Computed values

According to PBEsol0, Cd1 Cu2 Ge1 Te4 (I$\bar{4}$) has a calculated smallest direct gap of 0.953 eV.
According to DFT (PBE), O4 Si1 Sn1 (Pmn2$_1$) (ε$_{biax}$ = +0.5% in the (001) plane) has a hole mass (harmonic mean over directions) of 1.696 m_e, an energy relative to the unstrained cell of 0.524 meV/atom and a mean in-plane stress, positive in tension of 1.828 GPa.
According to r2SCAN+rVV10, Fe$_2$CoNiB$_2$ (iron cobalt nickel boride) (Fmm2) has a net magnetic moment of 1.0 μB/atom.
At the DFT (PBEsol) level, Na$_2$MgSe$_2$ (sodium magnesium selenide) (Ibam) (under uniaxial strain of -2.4% in the [001] direction) shows a mean electron effective mass of 0.21 m_e.
According to DFT (PBEsol), Al1 As1 B1 Bi1 (P3m1) has a formation energy of 0.3 eV/atom.
At the PET-OMat-S (machine-learned potential) level, Pd$_3$Cu$_3$Sb$_2$ (palladium copper antimonide) (Pmm2) (remark: without LO-TO splitting) shows a highest zone-center phonon frequency of 191 cm-1.
At the DFT (PBEsol) level, HfTi3O8 (Cmmm) (+1.5% biaxial strain in the (100) plane) shows a hole mass (harmonic mean over directions) of 2.410 m_e, an energy relative to the unstrained cell of 8.080 meV/atom and a mean in-plane stress, positive in tension of 8.081 GPa.
At the DFT (PBEsol) level, AuTlTe$_2$ (gold thallium telluride) (I$\bar{4}$m2) (remark: without LO-TO splitting) shows a highest zone-center phonon frequency of 139 cm-1.
According to Stillinger-Weber (force field), Cd2ZnTe3 (P3m1) has a volume of 32 Å³/atom.
According to PET-OMAD-S (machine-learned potential), HfZrN$_2$ (hafnium zirconium nitride) (R$\bar{3}$m) (ε$_{biax}$ = -1.5% in the (0001) plane) has a volume of 11 Å³/atom.
In the lab, unstrained K2WO4 (C2/m) shows a highest zone-centre phonon of 927 cm⁻¹ (powder, Raman spectroscopy). At the PET-OMAD-S (machine-learned potential) level, K$_2$WO$_4$ (potassium tungsten oxide) (C2/m) (biaxially strained by +1.6% in the (001) plane, cell otherwise fixed) (remark: without LO-TO splitting) shows a highest zone-center phonon frequency of 910 cm-1.
According to MACE-MPA-0 (machine-learned potential), Ni2GaAs (Pmc21) has a volume of 14 Å³/atom.